KRbMn₂F₆ (potassium rubidium manganese fluoride) (Fm3̄m), ε_biax = +0.75% in the (001) plane
functional: DFT-PBEsol
magnetization M: 0.00 Bohr magnetons per atom

CrNiSe2 (P-3m1), +0.8% uniaxial strain along [1-100]
functional: DFT-PBE
magnetization M: 0.56 Bohr magnetons per atom

Co (Fm3̄m), ferromagnetic configuration
functional: RPBE
magnetization M: 1.70 Bohr magnetons per atom
experiment: Co (fcc, Fm-3m): saturation moment per atom 1.7 μB (bulk phase value)

TaReS₃Se (P3m1)
functional: PBE+D3(BJ)
magnetization M: 0.04 Bohr magnetons per atom

Fe₅B₂Si (I4/mcm), uniaxial [001] strain of -0.75%
functional: DFT-PBEsol
magnetization M: 1.09 Bohr magnetons per atom
experiment: unstrained Fe5B2Si (tetragonal Cr5B3 type, I4/mcm): saturation moment per atom 1.133 μB (ceramic, 5 K, SQUID magnetometry)

TiOF (R-3m), -1% biaxial strain in the (0001) plane
functional: SCAN
magnetization M: 0.33 Bohr magnetons per atom

NiZnMn₄O₈ (nickel zinc manganese oxide) (C2/m)
functional: DFT (r2SCAN)
magnetization M: 0.14 Bohr magnetons per atom

WTi₂ReS₈ (tungsten titanium rhenium sulfide) (P6̄m2)
functional: DFT (r2SCAN)
magnetization M: 0.07 Bohr magnetons per atom

CdSn₃Cu₂O₆ (cadmium tin copper oxide) (P4mm)
functional: PBE+D3
magnetization M: 0.04 Bohr magnetons per atom

CdNiO₂ (cadmium nickel oxide) (R3̄m)
functional: LDA (VWN)+U
magnetization M: 0.00 Bohr magnetons per atom

Ni₃Sb₄O₆F₆ (I4̄3m)
functional: DFT (r2SCAN)
magnetization M: 0.10 Bohr magnetons per atom

Mg₄Cr₂O₇ (magnesium chromium oxide) (Cmce)
functional: PBE+U
magnetization M: 0.00 Bohr magnetons per atom

EuSnN2 (P3m1), +0.8% biaxial strain in the (0001) plane
functional: DFT (r2SCAN)
magnetization M: 1.65 Bohr magnetons per atom

TiVO₄ (titanium vanadium oxide) (I4̄m2), external pressure of 8 GPa
functional: DFT-PBEsol
magnetization M: 0.14 Bohr magnetons per atom

Hf₂VSiO₈ (P4̄m2), external pressure of 1.5 GPa
functional: DFT-PBEsol
magnetization M: 0.08 Bohr magnetons per atom

CsGaRe₂O₆ (cesium gallium rhenium oxide) (P4/mmm), ε_biax = -3% in the (001) plane, all other strains zero
functional: DFT-PBEsol
remark: doubtful
magnetization M: 0.05 Bohr magnetons per atom